Computed values

r2SCAN predicts that a (100) slab of ringwoodite (Mg₂SiO₄) has a γ_surf of 1.61 J/m2.
r2SCAN gives Ti₃Ge [#82] a volume of 16.7 Å^3/atom.
r2SCAN gives Ge, doped with 10^20.7 cm⁻³ Ga, grown at 720 °C (remark: an upper limit) a log₁₀(compensating charge density/cm⁻³) of 12.
r2SCAN+rVV10 predicts that a RhLaSb(100) slab [#62] has a γ_surf of 1.21 J/m2.
r2SCAN gives Cu2Al [I4/mmm] a volume of 12.3 Å^3/atom.
RPBE gives an In₄Co₂Sc₃(101̄0) slab [#174] an adsorption energy of atomic hydrogen at the GGA-RPBE level of -0.48 eV, an adsorption energy of CH₃ calculated with the RPBE functional of 0.37 eV and a ΔE_H* − ΔE_CH₃* from RPBE of -0.86 eV.
r2SCAN predicts that HfO2: monoclinic HfO2 with 2 F and 1 N added, and 2 O removed, in charge state −1, structure da84a0 has an energy relative to the starting structure of -0.23 eV.
HSE06 gives UO₃ [#221] a theoretical energy band gap of 3.24 eV. In experiments on it, the band gap is 2.17 eV (experimental value quoted from Idriss).